First-principles data

Within DFT (r2SCAN), Nb3Si [No. 221] (remark: doubtful: the k-mesh, or the interpolation on it, may be too coarse) is found to have a density of states within about 0.2 eV of the Fermi level of 0.877 states/eV per atom and a mean Fermi velocity of 3.101 10⁵ m/s.
A free-standing 2D crystal of ordered ZrSe1.5Te0.5 was studied in PBE+D3(BJ) (remark: doubtful), where its work function equals 5.02 eV.
Within DFT (PBEsol), HfTiO4 [Pmn21] (at 2 GPa) is found to have a hole mass (harmonic mean over directions) of 2.026 m_e.
Within MACE-MPA-0 (machine-learned potential), CoIrSi2 [No. 4] is found to have a lowest optical phonon at the zone centre (negative if imaginary) of 94.15 cm⁻¹.
Within hybrid DFT (HSE06), AgCs6CuO2 [No. 187] (-1% biaxial strain in the (0001) plane) (remark: doubtful: the differences between the cells may be largely numerical noise or rounding) is found to have a theoretical smallest direct gap of 2.316 eV.
Pb2AlTaO6 [P4/mmm] was studied in SevenNet-l3i5 (machine-learned potential), where its elastic constant C44 equals 96.18 GPa, its Poisson's ratio (Hill average) equals 0.265, its longitudinal speed of sound in a polycrystal equals 5.607 km/s, its transverse speed of sound in a polycrystal equals 3.169 km/s and its elastic Debye temperature equals 451.0 K.
Within DFT (PBEsol), hexagonal zinc(II) selenide (remark: doubtful) is found to have a static dielectric constant of 10.0. Measurements on ZnSe (F-43m) find a static permittivity of 9.2 (300 K).
Within DFT-LDA, a free-standing 2D crystal of Cd2Cl6Zn (+2.4% biaxial strain in its plane) is found to have a theoretical band gap of 3.99 eV.
CCdSSi [No. 156] (-0.5% uniaxial strain along [0001]) was studied in DFT (PBEsol), where its hole mass (harmonic mean over directions) equals 0.460 m_e, its energy relative to the unstrained cell equals 0.398 meV/atom and its uniaxial stress, positive in tension equals -1.517 GPa.
Within DFT (PBEsol), Ga2BP3 [Imm2] (remark: doubtful) is found to have a static dielectric constant of 12.2.
Within DFT (PBE), ordered Si0.5Ge0.5O2 [No. 4] is found to have a lattice constant a of 5.040 Å, a lattice constant b of 8.534 Å, a lattice constant c of 5.150 Å, a density of 2.831 g/cm³, a mean distance to the nearest neighbour of 1.647 Å and a β of the conventional cell of 119.3 °.
CdMnSSe [R3m] was studied in DFT-LDA (remark: not the ground state; doubtful), where its density of states within about 0.2 eV of the Fermi level equals 0.391 states/eV per atom and its spin polarisation near the Fermi level equals 0.51 %.
Within DFT (PBE), HfMoO4 [No. 14] is found to have a density of states within about 0.4 eV of the Fermi level of 0.278 states/eV per atom, a spin polarisation near the Fermi level of 76.67 % and a largest spin moment on one atom of 1.058 μB.
W2Mo5CrN8 [Pm] (-3% uniaxial strain along [010]) was studied in DFT (PBEsol), where its theoretical band gap equals 0.00 eV.
BiO3Ru [No. 161] was studied in DFT (r2SCAN), where its lattice constant a equals 5.748 Å, its lattice constant c equals 12.73 Å, its density equals 9.796 g/cm³, its mean distance to the nearest neighbour equals 2.114 Å, its shortest distance from Ru to its first shell of neighbours equals 2.051 Å and its longest distance from Ru to its first shell of neighbours equals 2.067 Å.
rubidium manganese bromide [No. 194] (spins ferromagnetic) was studied in LDA+U, where its magnetic moment equals 1.00 μB per atom.
Within DFT (PBEsol), zirconium ruthenium phosphide [No. 189] (on the lattice of TiRuP) is found to have a density of states within about 0.2 eV of the Fermi level of 0.592 states/eV per atom.
Sr3ReH7 [P63/mmc] was studied in PET-OMAD-S+D3(BJ) (machine-learned potential), where its formation energy equals -0.50 eV per atom.
Within DFT (PBE), Si4Ta2TiZr [No. 25] (-1.5% uniaxial strain along [010]) is found to have a volume of 16.1 Å³ per atom.
full-Heusler Ga2LiRh was studied in DFT (PBEsol), where its volume equals 13.4 Å³ per atom. As measured, Ga2LiRh (Fm-3m) has a volume of 13.55 Å³/atom (diffraction).
PtNi2Cu [P-6m2] was studied in DFT-LDA, where its density of states within about 0.2 eV of the Fermi level equals 1.511 states/eV per atom, its mean Fermi velocity equals 2.373 10⁵ m/s, its spin polarisation near the Fermi level equals -68.92 % and its largest spin moment on one atom equals 0.601 μB.
Within DFT (PBEsol), CaCo2Mg9 [No. 191] (-1.6% uniaxial strain along [1-100]) is found to have a density of states within about 0.4 eV of the Fermi level of 0.702 states/eV per atom, an energy relative to the unstrained cell of 0.597 meV/atom and a uniaxial stress, positive in tension of -0.516 GPa.
Within DFT (PBEsol), NbO4V [No. 65] (+3% biaxial strain in the (010) plane) is found to have a density of states within about 0.2 eV of the Fermi level of 0.608 states/eV per atom, a spin polarisation near the Fermi level of 86.66 %, a largest spin moment on one atom of 1.285 μB, an energy relative to the unstrained cell of 30.94 meV/atom and a mean in-plane stress, positive in tension of 14.60 GPa.
Within AM05, orthorhombic PtSi [Pnma] is found to have a theoretical band gap of 0.00 eV. Experiment gives it a band gap of 0 eV (B31, a metal, no gap).
Within DFT (PBEsol), FeAl6 [Cmcm] is found to have a volume of 14.8 Å³ per atom.
Mo5N6W [No. 164] was studied in DFT (PBE), where its volume equals 10.1 Å³ per atom.
Within rev-vdW-DF2, ReS2Te2Zr [No. 187] (at 1 GPa) is found to have a volume of 22.1 Å³ per atom.
Within DFT (PBEsol), Hf2ZrTiO8 [C222] (+1.5% biaxial strain in the (001) plane) is found to have an electron effective mass of 0.89 electron masses.
Within PET-OMat-S (machine-learned potential), AgAu [No. 187] is found to have an energy relative to the CuPt type structure of 2.93 meV/atom.
Within DFT (PBEsol), SiMo4Ge7 [Pm] is found to have a formation energy of -0.29 eV per atom.
Within DFT (PBE), NNb2Si [No. 123] is found to have a formation energy of -0.15 eV per atom.
Within DFT (PBE), ilmenite magnesium metastannate is found to have a hole mass (harmonic mean over directions) of 1.906 m_e.